Computed values

r²SCAN run on LiMgIn (No. 194) finished: volume = 20 Å³ per atom
r²SCAN run on Nb₂CrB₂ (No. 127) finished: volume = 11 Å³ per atom
r²SCAN run on MnGa₄ (No. 229) finished: volume = 17 Å³ per atom
r²SCAN run on Sc₅Se₄ (No. 87) finished: volume = 23 Å³ per atom
r²SCAN run on Ca₄CdS₅ (No. 160) finished: volume = 30 Å³ per atom
r²SCAN run on Zr₄RhSi (No. 124) finished: volume = 20 Å³ per atom
r2SCAN+rVV10 run on BiCl3 (Pnma), no spin finished: volume = 26 Å³ per atom; vs experimental value: BiCl3 (Pna21): volume = 27.58 Å³/atom (diffraction)
PBEsol run on Ca₃Pt₄Cd₈ (No. 225) finished: volume = 20 Å³ per atom; vs experimental value: volume = 20.55 Å³/atom (293 K, diffraction)
r2SCAN+rVV10 run on Ag₂HgGeTeS₃ (No. 8) finished: volume = 24 Å³ per atom
r²SCAN run on TaNb₄C₄ (No. 12) finished: volume = 12 Å³ per atom
r²SCAN run on BaLa2O2 (I4/mmm) finished: volume = 34 Å³ per atom
r²SCAN run on Au₂GeP₂ (No. 12) finished: volume = 19 Å³ per atom
vdW-DF-cx run on Ta3Se2 (I4/mmm) finished: volume = 19 Å³ per atom
r²SCAN run on Ti5Os (C2/m) finished: volume = 16 Å³ per atom
r²SCAN run on barium hexaboride (No. 221) finished: volume = 11 Å³ per atom; vs experimental value: volume = 11.11 Å³/atom (diffraction)
r²SCAN run on SrSn₃S₄ (No. 160) finished: volume = 27 Å³ per atom
r²SCAN run on Gd₃InO₆ (No. 148) finished: volume = 15 Å³ per atom
r²SCAN run on AsTe (No. 225) finished: volume = 26 Å³ per atom
r²SCAN run on SrY₂S₄ (No. 62) finished: volume = 25 Å³ per atom
HSE06 run on Ca₃AlSbO₇ (No. 107) finished: volume = 12 Å³ per atom
r²SCAN run on Cu₂MgSiSe₄ (No. 121) finished: volume = 22 Å³ per atom; vs experimental value: Cu2MgSiSe4 (Pmn21): volume = 21.98 Å³/atom (293 K, diffraction)
r2SCAN+rVV10 run on ordered MgTe₀.₂₅Se₀.₇₅ (No. 160) finished: volume = 28 Å³ per atom
HSE06+D3 run on holmium(III) sulfide (No. 62) finished: volume = 20 Å³ per atom
r2SCAN+U run on spinel mercury chromite finished: volume = 12 Å³ per atom; vs experimental value: volume = 11.53 Å³/atom (293 K, diffraction)